## SnSO4 (space group Pnma)
rev-vdW-DF2 results
V/N: 13.7 Å³/atom
experiment: volume 13.87 Å³/atom (diffraction)

## rhombohedral O<sub>3</sub>ScY (space group #146)
SevenNet-0 (machine-learned potential) results
V/N: 14.0 Å³/atom